First-principles data

* CuP2MoSe6 in C2/c: HSE06 net spin moment 0.30 Bohr magnetons per atom
* PbSnHg2Se4 in R3m: SG4 density of states N(E) averaged over approximately E_F ± 0.2 eV 0.213 states/eV per atom
* Mo2Al3 in I4/mmm, at 1.5 GPa: r2SCAN calculated energy gap 0.00 eV
* CoCuIn in I4mm: BEEF-vdW (remark: without LO-TO splitting) highest optical phonon frequency at Γ 195 1/cm
* C5H13N3O3 in P-1, -1% (001) biaxial strain: PET-OMat-S+D3(BJ) (machine-learned potential) volume 8.8 Å³/atom; vs measured: unstrained C5H13N3O3 (P-1): volume 9.02 Å³/atom (120 K, diffraction)
* ThCr2Si2-type BaRh2As2 in I4/mmm, +1% strain applied along the [001] axis: r2SCAN average transverse strain -0.277 %
* Pb4Cd2O4BrCl3 in P1, +1.5% biaxial strain in the (010) plane, other dimensions held: r2SCAN+rVV10+SOC effective mass of electrons 0.52 m_e
* Lu2Cr2C3 in C2/m, +0.8% biaxial strain in the (100) plane: PBEsol strain energy 1.147 meV/atom, average in-plane normal stress (+ tensile, − compressive) 1.839 GPa
* Re4Se3Te5 in Cm: optPBE-vdW density of states N(E) averaged over approximately E_F ± 0.4 eV 0.350 states/eV per atom
* C10H8I2N2Ni in C2/c: MACE-MPA-0 (machine-learned potential) (remark: doubtful: it includes the strain energy of another functional's geometry) ΔH_f -0.09 eV/atom
* Pd3Ir in P6_3/mmc: PET-OMat-S (machine-learned potential) c44 38.02 GPa, Hill-averaged Poisson ratio 0.368, polycrystalline longitudinal sound velocity 4.466 km s⁻¹, transverse acoustic velocity v_T in polycrystalline form 2.043 km s⁻¹, Debye temperature from elastic constants 277.5 K
* In2VAsO8 in I-4: TASK absorption edge at α = 10 μm⁻¹ 3.732 eV, R at 589 nm 13.68 %, real part of the complex refractive index at 589 nm 2.174, optical extinction coefficient at a wavelength of 589 nm 0.000, real part of the complex refractive index at 193 nm 2.196, optical extinction coefficient at a wavelength of 193 nm 0.844
* Hf5Ga3 in P4/mmm: N12 density of states N(E) averaged over approximately E_F ± 0.2 eV 0.555 states/eV per atom
* NaAuTe2 in C2/m: PBEsol volume 31.2 Å³/atom
* MnCo2Ge in Fm-3m, +1.5% biaxial strain in the (001) plane: PET-OMat-S (machine-learned potential) volume 11.9 Å³/atom
* MgSn2S2Se in I4mm, in the MgPb2S2Se lattice: PBEsol calculated minimum vertical band gap 0.180 eV